DFT results

Q: What does PET-OMat-S (machine-learned potential) give for Nb6C5N (C2/m)?
A: The wavenumber of the lowest-lying optical phonon at the Brillouin zone centre (negative if imaginary) is 109.2 cm-1.

Q: What does PBEsol give for ScInN₂ (#166) (remark: without LO-TO splitting)?
A: The highest phonon wavenumber at q = 0 (without LO–TO splitting) is 573 cm-1.

Task: estimate the PBE result for Cd₄S₃Se (#156).
Answer: formation energy per atom -0.6 eV atom⁻¹

Q: What does PBEsol give for LaY3Pt4Bi4 (Cm) (+2.4% biaxial strain in the (001) plane)?
A: The largest La–ligand distance in the first coordination shell is 3.016 Å and the out-of-plane strain normal to (001) is -2.029 %.

Task: estimate the RPBE result for InAlO3 (C2/m) (at 6 GPa).
Answer: calculated E_g 2.6 eV

Q: What does LDA give for MgSiN₂ (#160) (+1.5% biaxial strain parallel to (0001))?
A: The calculated lowest direct bandgap is 1.668 eV.
Experimentally, MgSiN2 (Pna21) has a smallest direct gap of 6.35 eV (film, optical transmittance).

Q: What does r²SCAN give for SrAl₂Se₄ (#66) (in the unit cell of SrGa₂Se₄)?
A: The mean NN distance is 2.518 Å and the average Al-site bond length (4 nearest neighbors) is 2.405 Å.

Task: estimate the PBEsol result for L10 NiFe ((001)-plane biaxial strain: +2%, cell clamped out of plane).
Answer: mean NN distance 2.507 Å, shortest bond length from Fe to its first coordination sphere 2.507 Å and largest Fe–ligand distance in the first coordination shell 2.522 Å